Simulation summary

- Ho$_{9}$NaSi$_{6}$O$_{26}$ in P3: HSE (remark: 4f levels left out) calculated band gap 6.21 eV
- SiO$_{2}$ in I$\bar{4}$2d: HSE calculated lowest direct bandgap 7.86 eV [measured: SiO2 (P42/mnm): optical gap = 8.75 eV (single crystal, 290 K, optical absorption threshold)]
- Co$_{3}$Mg$_{2}$O$_{8}$ in R$\bar{3}$m: r²SCAN calculated density 4.66 g/cm³, formation energy with respect to competing phases 25 meV atom⁻¹, cohesion energy 4.79 eV/atom
- RbSrNb2O6 in P4/mmm, (102) surface: r2SCAN+rVV10 surface energy 1.39 J m-2
- silver hollandite (Mn$_{4}$AgO$_{8}$): r²SCAN calculated band gap 0.00 eV
- Mo$_{2}$O$_{11}$P$_{2}$ in Pnma: r2SCAN+U calculated density 3.36 g/cm³, formation energy with respect to competing phases 19 meV atom⁻¹
- Hf8C3N5 in I4/mmm: r²SCAN formation energy from the elements -1.65 eV/atom
- CaZrSb in I4/mmm: r²SCAN shear modulus G 35 GPa, E-modulus 87 GPa